Q: What does r2SCAN give for orthorhombic VFeB3 in Cmcm?
A: The density ρ is 5.90 g cm⁻³, the decomposition energy (negative if stable) is -4 meV/atom, the energy of cohesion is 6.16 eV atom⁻¹ and the total density of states (TDOS) at EF is 0.36 per eV per atom.

Task: estimate the HSE06 result for monoclinic LaMoN3 in C2/c.
Answer: calculated direct band gap 3.11 eV

Task: estimate the r2SCAN result for TiSnTe in P4/nmm.
Answer: modulus of rigidity (G) 53 GPa and elastic modulus (E) 131 GPa

Task: estimate the r2SCAN result for triclinic NaF2(BF4) in P-1.
Answer: density ρ 2.29 g cm⁻³, decomposition energy (negative if stable) 20 meV/atom and energy of cohesion 3.94 eV atom⁻¹

Task: estimate the r²SCAN+U result for monoclinic LiMg2MnO4 in C2/c.
Answer: magnetic moment per atom 0.5 Bohr magnetons per atom

Task: estimate the HSE06 result for Ac2MnPdO6 in Fm-3m.
Answer: cell volume per atom 13 Å^3/atom

Q: What does r2SCAN give for TiRuGe in Ima2?
A: The E_form is -0.7 eV atom⁻¹.

Q: What does r²SCAN+U give for orthorhombic BiMnO(BO3) in Pnma?
A: The magnetic moment per atom is 0.0 Bohr magnetons per atom.

Task: estimate the PBEsol result for Ti5Se8 in P-3m1.
Answer: E_form -1.2 eV atom⁻¹

Experimentally, Sb2SeS2 (alloy, Pnma) has a band gap of 1.42 eV (film, optical transmission).
Q: What does HSE06 give for orthorhombic Sb2SeS2 in Pnma?
A: The calculated E_gap is 1.8 eV.

Task: estimate the HSE06 result for BaWSiN4 in I-4.
Answer: calculated E_gap 3.8 eV

Task: estimate the r²SCANh result for orthorhombic KNbTeO6 in Pnma.
Answer: calculated direct band gap 4.20 eV, calculated band gap with SOC 4.10 eV, density ρ 4.38 g cm⁻³ and decomposition energy (negative if stable) -71 meV/atom

Q: What does r2SCAN give for triclinic KV3Te3 in P-1?
A: The E_form is -0.7 eV atom⁻¹.

Experiment gives KNaThF6 (P-3) a volume of 15.10 Å³/atom (diffraction).
Q: What does r2SCAN give for trigonal KNaThF6 in P3?
A: The cell volume per atom is 14 Å^3/atom.

Q: What does PBEsol give for Ti3Pt3ZnSb2 in P3m1 (compare: mixture)?
A: The V0 (PBEsol) is 18.87 Å^3/atom and the formation energy calculated with the PBEsol functional is -0.699 eV atom⁻¹.

Task: estimate the r²SCAN+rVV10 result for monoclinic Zn3AsI3 in Pm.
Answer: density ρ 5.09 g cm⁻³, decomposition energy (negative if stable) -12 meV/atom and energy of cohesion 2.30 eV atom⁻¹

Q: What does r²SCAN+rVV10 with independent particles and HSE06's gap give for orthorhombic PbLuCuS3 in Cmcm (gap: HSE06, wavelength: 589, thickness: 500)?
A: The polarization anisotropy of the absorption onset is 0.25 eV, the optical absorption coefficient α at 589 nm is 0.00 per μm, the maximum theoretical power conversion efficiency (PCE) of a solar absorber layer 500 nm thick is 7.1 % and the high-frequency dielectric constant ε∞ in the independent-particle approximation is 8.34.

Task: estimate the r²SCAN+rVV10 result for rhombohedral Gd3Mn7Bi10 in R-3m.
Answer: E_form -0.3 eV atom⁻¹

Q: What does r²SCAN+rVV10 give for trigonal Tl2HgSb2Te5 in P3m1?
A: The density ρ is 7.34 g cm⁻³, the decomposition energy (negative if stable) is 19 meV/atom and the energy of cohesion is 2.56 eV atom⁻¹.

Task: estimate the r²SCANh result for tetragonal Na2SrTiO4 in I-4.
Answer: cell volume per atom 16 Å^3/atom

Q: What does r2SCAN give for hexagonal La2AgHg3 in P6/mmm?
A: The E_form is -0.5 eV atom⁻¹.

Q: What does PBE give for orthorhombic CsB2F7 in Fmm2?
A: The E_form is -2.9 eV atom⁻¹.

Task: estimate the r2SCAN result for Na2MnH2O in Cmc21.
Answer: E_form -0.8 eV atom⁻¹

Task: estimate the r²SCAN+D4 result for monoclinic C2N4S2 in P21/c.
Answer: density ρ 1.82 g cm⁻³ and decomposition energy (negative if stable) 389 meV/atom

Task: estimate the Boltzmann equation in PET-MAD (on a structure that the potential relaxed and DFT didn't) result for orthorhombic SrCaSi in Pnma (temperature: 300).
Answer: orientationally averaged κph at T = 300 K from the BTE with MLIP force constants 2.70 W/mK, κph at 300 K along the most thermally conductive direction, from the BTE using a machine learning potential (MLP) 2.80 W/mK, min. principal κL (300 K, BTE, MLIP) 2.60 W/mK, anisotropy factor κ_lat(max)/κ_lat(min) at T = 300 K from the BTE with MLIP force constants 1.08, average isotopically pure lattice thermal conductivity at 300 K (BTE, machine-learning potential) 2.70 W/mK and mean relative phonon linewidth at 300 K (BTE, machine-learning potential) 1.5 %

In experiments on SrMnSn (P4/nmm), the volume is 28.01 Å³/atom (diffraction).
Q: What does r²SCAN+rVV10 give for tetragonal SrMnSn in P4/nmm?
A: The cell volume per atom is 28 Å^3/atom.

Task: estimate the r²SCAN+rVV10 result for BaHfN2 in P4/nmm.
Answer: magnetic moment per atom 0.0 Bohr magnetons per atom

Q: What does r2SCAN give for cubic Sc3SnC in Pm-3m?
A: The E_form is -0.9 eV atom⁻¹.

Q: What does PBEsol+DMFT at 600 K, paramagnetic give for orthorhombic Mn3V2O8?
A: The maximum instantaneous local moment along a single axis (DMFT) is 4.81 μB, the largest persistent on-site moment along one axis in the paramagnetic DMFT solution is 4.8 μB and the DMFT band gap in the paramagnetic phase is 2.7 eV.

Task: estimate the r2SCAN result for monoclinic Mn5F12 in C2/m.
Answer: density ρ 3.74 g cm⁻³, decomposition energy (negative if stable) 21 meV/atom and energy of cohesion 4.43 eV atom⁻¹

Task: estimate the PBEsol result for monoclinic Na2BeB2O5 in C2/c.
Answer: E_form -2.4 eV atom⁻¹

Q: What does r²SCAN+U give for tetragonal Li3NiFe2F12 in I41md?
A: The density ρ is 3.66 g cm⁻³.